Within DFT (LDA), HfTi3Si4 in Pm (-4.5% biaxial strain in the (001) plane) is found to have a V/N of 14 Å³ per atom. Within DFT-r2SCAN, Cr$_{2}$Nb$_{2}$CN in P4mm (-2.25% (001) biaxial strain) is found to have a lattice strain Δd/d$_{0}$ of the (001) planes of 1.416 %. Within PET-OMat-S (machine-learned potential), ordered HgS$_{0.5}$Te$_{0.375}$Se$_{0.125}$ in P3m1 (remark: without LO-TO splitting) is found to have a highest optical phonon frequency at Γ of 230 1/cm. Within DFT (LDA), ScInAsCl in R3m (under 8 GPa pressure) (remark: doubtful) is found to have a hole effective mass m$_{h}$* harmonically averaged over directions of 0.810 m0. Within rigid-ion Morse (force field), nickel(II) oxide in P4$_{2}$/mmc (-2% axial strain in the [100] direction) (remark: without LO-TO splitting) is found to have a highest optical phonon frequency at Γ of 790 1/cm. When unstrained NiO (R-3m) is measured, the highest zone-centre phonon is 398.6 cm⁻¹ (295 K, infrared reflectivity). demicheleite-(Cl) (bismuth sulfochloride) in Pnma (-1.5% axial strain in the [010] direction) was studied in PBEsol+D3(BJ), where its computed band gap equals 1.8 eV. In the lab, unstrained BiSCl (Pnma) shows a band gap of 1.89 eV (experimental value quoted from Springer Materials). Cr$_{2}$TaCN$_{2}$ in Amm2 was studied in DFT-PBE, where its V/N equals 9 Å³ per atom. Within PBE+D3(BJ), Au$_{2}$Ag in Cmmm is found to have a density of electronic states g(E) within roughly 0.4 eV on either side of the Fermi level of 0.263 states/eV per atom. MgZn4O5 in P3m1 (P3m1 order with 20% unlike pairs) was studied in MACE-MPA-0 (machine-learned potential), where its formation energy per atom equals -1.8 eV/atom. VNbO$_{5}$ in Cm was studied in DFT-PBEsol, where its minimum first-shell coordination distance d$_{min}$ of O equals 1.602 Å and its longest O bond length in the first coordination shell equals 2.161 Å. ReWSe$_{4}$ in P$\bar{6}$m2 (under 2 GPa pressure) was studied in PBE+D3(BJ) (remark: doubtful), where its c equals 12.49 Å. Within r2SCAN+rVV10, Ta$_{2}$Hf$_{3}$Se$_{8}$Te$_{2}$ in P3m1 (remark: doubtful: it includes the strain energy of another functional's geometry) is found to have a formation energy per atom of -1.1 eV/atom. SnHfO$_{4}$ in R$\bar{3}$m was studied in DFT-PBE, where its V/N equals 11 Å³ per atom. Within rev-vdW-DF2, chromium disulfide in P$\bar{3}$m1 (+1.6% equibiaxial strain in (0001), other strain components zero) is found to have a density of electronic states g(E) within roughly 0.2 eV on either side of the Fermi level of 0.678 states/eV per atom, a mean Fermi velocity ⟨v$_{F}$⟩ of 2.699 10⁵ m/s, a spin polarization near E$_{F}$ of 84.56 %, a maximum local spin moment of 2.349 μB, a strain-induced change in total energy of 4.198 meV per atom and an avg. in-plane stress (+ = tension) of 2.664 GPa. hexagonal vanadium diboride (-1% (0001) biaxial strain) was studied in MACE-MPA-0 (machine-learned potential), where its min. optical phonon freq. at Γ (imag. as negative) equals 446.3 1/cm. Within SevenNet-0 (machine-learned potential), OsIrLi$_{2}$O$_{6}$ in R$\bar{3}$ is found to have a bulk modulus B$_{0}$ of 133 GPa. ordered AlP$_{0.5}$Sb$_{0.5}$ in P3m1 was studied in DFT-PBEsol, where its stiffness matrix element C33 equals 136.2 GPa, its stiffness matrix element C44 equals 27.42 GPa, its isotropic Poisson ratio (VRH) equals 0.275, its empirically predicted hardness H$_{V}$ equals 5.155 GPa, its aggregate compressional wave velocity V$_{P}$ equals 5.656 km/s and its shear sound speed (polycrystalline) equals 3.150 km/s. ZnBe$_{3}$O$_{4}$ in Amm2 (+1.5% axial strain in the [010] direction) was studied in GW (G0W0@PBE), where its computed band gap equals 5.9 eV. Within DFT-PBE, SnPb3Si in R3m is found to have a V/N of 37 Å³ per atom. tantala in Pbam (+2.4% equibiaxial strain in (010), other strain components zero) was studied in DFT (LDA), where its effective mass of electrons equals 0.67 m0. Within DFT-PBEsol, WTiO$_{5}$ in Pmc2$_{1}$ is found to have a formation energy per atom of -2.5 eV/atom. lithium manganese arsenate in I$\bar{4}$ (+0.8% axial strain in the [001] direction) was studied in DFT-PBE, where its average strain perpendicular to the loading direction equals -0.351 %. Within DFT (LDA), NiPtSi in I$\bar{4}$m2 (lattice fixed to that of PtPdSi) is found to have a magnetic moment per atom of 0.0 μB/atom. Within DFT-PBEsol, ordered LiTa$_{0.5}$Nb$_{0.5}$O$_{3}$ in R3 (R3 atomic arrangement with 23% mixed pairs) is found to have a density ρ of 5.475 g cm⁻³, a mean nearest-neighbour (NN) spacing of 1.868 Å, an a of 5.232 Å and a c of 29.45 Å. Within DFT-PBE, ordered Sr$_{0.875}$Ca$_{0.125}$HfO$_{3}$ in Pm$\bar{3}$m (remark: doubtful) is found to have a hole effective mass m$_{h}$* harmonically averaged over directions of 1.264 m0. Ti4Si3Ge in P2/m (+2% biaxial strain in the (100) plane) was studied in PET-OMAD-S (machine-learned potential), where its V/N equals 15 Å³ per atom. alpha-Sn in Fd-3m was studied in DFT-PBEsol, where its density of electronic states g(E) within roughly 0.2 eV on either side of the Fermi level equals 0.054 states/eV per atom. Within WC, TaMn2Al in Fm-3m is found to have a density of electronic states g(E) within roughly 0.2 eV on either side of the Fermi level of 0.767 states/eV per atom, a mean Fermi velocity ⟨v$_{F}$⟩ of 2.297 10⁵ m/s, a spin polarization near E$_{F}$ of -92.75 % and a maximum local spin moment of 1.106 μB. Ti$_{2}$WHfO$_{8}$ in Pm (-4.5% strain along the [100] axis, no transverse cell relaxation) was studied in DFT-PBEsol, where its density of electronic states g(E) within roughly 0.4 eV on either side of the Fermi level equals 0.460 states/eV per atom, its strain-induced change in total energy equals 20.47 meV per atom and its axial stress under uniaxial loading (tensile positive) equals -12.02 GPa. Within DFT-PBE, NaVSe2 in R-3m is found to have an a of 3.774 Å, a c of 20.64 Å, a density ρ of 4.538 g cm⁻³ and a mean nearest-neighbour (NN) spacing of 2.690 Å. In experiments on NaVSe2 (R-3m), a = 3.721, c = 20.53 Å (type II, rhombohedral, hexagonal axes, T at or above 50 K transition, X-ray diffraction) and the density is 4.63 g/cm³ (type II, NaCrS2 type, 300 K, X-ray density, X-ray diffraction). Ti$_{2}$Hf in C2/m (-2.4% axial strain in the [001] direction) was studied in DFT-r2SCAN, where its V/N equals 19 Å³ per atom. Within PBE+U, GaMnCa$_{2}$O$_{5}$ in Cc is found to have an a of 16.00 Å, a b-axis length of 5.627 Å, a c of 5.389 Å and an interaxial angle β in the conventional cell of 109.7 deg.